{"formula": "CdSn₃O₄", "sg": "#38", "case": "at the lattice parameters of Sn₃ZnO₄", "xc": "rVV10", "minimum optical phonon frequency ω_min at the Γ point (imaginary modes negative) [cm^-1]": 64.37}
{"formula": "ZnK₂GeCl₆", "sg": "#146", "case": "(101̄0) plane strained biaxially by +3%", "xc": "hybrid DFT (HSE06)", "length of lattice vector c [Å]": 22.98, "D_calc [g cm⁻³]": 2.027, "average distance from each atom to its closest neighbor [Å]": 2.461, "shortest Zn–neighbor distance in the first coordination shell [Å]": 2.192, "longest Zn bond length in the first coordination shell [Å]": 2.195, "strain perpendicular to the (101̄0) plane [%]": -2.921}
{"formula": "GaAlSrGe₂", "sg": "#119", "xc": "DFT (r2SCAN)", "remark": "doubtful: it relaxed to a cell whose proportions differ from the given one's by over 8%; without LO-TO splitting", "top zone-centre optical mode [cm^-1]": 293}
{"formula": "quartz (SiO₂)", "sg": "#154", "case": "uniaxial strain ∥ [0001]: +1%", "xc": "Tersoff (force field)", "E_strained − E_unstrained [meV per atom]": 0.293, "σ_uniaxial (tensile > 0) [GPa]": 0.686}
{"formula": "Sc₄S₇O", "sg": "#8", "xc": "DFT (PBEsol)", "calculated energy band gap [eV]": 1.06}
{"formula": "Nb2WCN2", "sg": "Amm2", "case": "+1.5% shear strain between [010] and [001]", "xc": "DFT (r2SCAN)", "N(E) within ~0.2 eV of EF [states/eV per atom]": 0.153, "E_strained − E_unstrained [meV per atom]": 1.504, "shear stress [GPa]": 3.005}
{"formula": "NbSi₂C₃", "sg": "#186", "xc": "DFT-LDA", "ΔEf [eV/atom]": 0.02}
{"formula": "NbAlO₄", "sg": "#119", "xc": "PET-OMat-S (machine-learned potential)", "compression modulus [GPa]": 170}
{"formula": "Pb4SSe2Te", "sg": "R3m", "case": "at 6 GPa", "xc": "hybrid DFT (HSE06)", "remark": "without LO-TO splitting", "top zone-centre optical mode [cm^-1]": 224}
{"formula": "CaMo2O4", "sg": "I41/amd", "case": "+3.6% uniaxial strain along [100]", "xc": "PBEsol+U+SOC", "calculated direct gap Eg,dir [eV]": 1.854}
{"formula": "alpha-Ti", "case": "(101̄0) plane strained biaxially by +0.5%", "measured": "unstrained Ti (P63/mmc): volume 17.66 Å³/atom (diffraction)", "xc": "optB86b-vdW", "average volume per atom [Å3/atom]": 17.0}
{"formula": "Ga₃La₂Ca", "sg": "#123", "xc": "MACE-MPA-0 (machine-learned potential)", "average volume per atom [Å3/atom]": 26.0}
{"formula": "Pd₆CdMg₃Si₂", "sg": "#160", "xc": "optB88-vdW", "N(E) within ~0.4 eV of EF [states/eV per atom]": 0.273}
{"formula": "Na₂RbH₃", "sg": "#71", "case": "uniaxial strain ∥ [001]: +1.5%", "xc": "hybrid DFT (HSE06)", "remark": "without LO-TO splitting", "top zone-centre optical mode [cm^-1]": 857}
{"formula": "Zn₃CdTe₄", "sg": "#115", "xc": "N12-SX", "calculated direct gap Eg,dir [eV]": 1.987}
{"formula": "NaK₂P", "sg": "#216", "xc": "mBEEF", "directionally averaged hole effective mass (harmonic mean) [m_e]": 0.688}
{"formula": "WHg₃N₄", "sg": "#121", "xc": "DFT (PBEsol)", "minimum optical phonon frequency ω_min at the Γ point (imaginary modes negative) [cm^-1]": -27.48}
{"formula": "PdSrF₆", "sg": "#225", "case": "(001)-plane biaxial strain: +3%, cell clamped out of plane", "xc": "DFT (PBEsol)", "minimum optical phonon frequency ω_min at the Γ point (imaginary modes negative) [cm^-1]": 32.21, "one-third of the trace of the high-frequency dielectric tensor": 2.208, "directionally averaged long-wavelength refractive index": 1.486, "refractive index difference ne − no": 0.007}
{"formula": "Sr₂AsCl", "sg": "#166", "case": "(0001) plane strained biaxially by +1%", "xc": "DFT (PBEsol)", "average volume per atom [Å3/atom]": 30.4}
{"formula": "RhNb", "sg": "#123", "case": "(100) plane strained biaxially by -0.8%", "xc": "SevenNet-l3i5 (machine-learned potential)", "E_strained − E_unstrained [meV per atom]": 1.283, "mean in-plane stress (negative in compression) [GPa]": -1.546}
{"formula": "CaBaOS", "sg": "#186", "xc": "DFT (PBEsol)", "average volume per atom [Å3/atom]": 25.1}
{"formula": "HgKTlTe", "sg": "#216", "xc": "PET-OMat-S (machine-learned potential)", "average volume per atom [Å3/atom]": 35.3}
{"formula": "SrSnO3", "sg": "R-3c", "measured": "SrSnO3 (Pnma): volume 13.07 Å³/atom (diffraction)", "xc": "DFT (PBEsol)", "average volume per atom [Å3/atom]": 13.2}
{"formula": "Lu₃YC₂F₄", "sg": "#8", "xc": "r2SCAN+D3(BJ)", "calculated direct gap Eg,dir [eV]": 1.335}
{"formula": "Al₂CuAsSe₂", "sg": "#119", "xc": "TASK", "calculated direct gap Eg,dir [eV]": 1.823}
{"formula": "alpha-Bi", "case": "uniaxial strain ∥ [11̄00]: +3%", "xc": "hybrid DFT (HSE06)", "N(E) within ~0.2 eV of EF [states/eV per atom]": 0.048, "E_strained − E_unstrained [meV per atom]": 4.927, "σ_uniaxial (tensile > 0) [GPa]": 1.488}
{"formula": "GaAuSe₂O₈", "sg": "#12", "xc": "hybrid DFT (HSE06)", "calculated direct gap Eg,dir [eV]": 3.002}
{"formula": "InYO₂S", "sg": "#99", "xc": "DFT (PBEsol)", "remark": "without LO-TO splitting", "top zone-centre optical mode [cm^-1]": 546}
{"formula": "Ga₂Sc₂InYN₆", "sg": "#8", "case": "at the lattice parameters of YInSc₂Al₂N₆", "xc": "hybrid DFT (HSE06)", "calculated direct gap Eg,dir [eV]": 2.573}
{"formula": "HfSi3CGe3", "sg": "R3m", "xc": "MS-PBEl", "remark": "doubtful: it includes the strain energy of another functional's geometry", "ΔEf [eV/atom]": 0.05}
{"formula": "YMgNO", "sg": "#26", "xc": "DFT (r2SCAN)", "D_calc [g cm⁻³]": 4.129, "average distance from each atom to its closest neighbor [Å]": 2.082, "lattice parameter a [Å]": 3.894, "lattice parameter b [Å]": 6.131, "length of lattice vector c [Å]": 4.825, "average distance from the Y site to its 4 nearest neighbors [Å]": 2.259}
{"formula": "MgHfZnGa", "sg": "Pmmm", "xc": "HISS", "N(E) within ~0.2 eV of EF [states/eV per atom]": 0.245, "Fermi-surface average of vF [10⁵ m/s]": 8.075}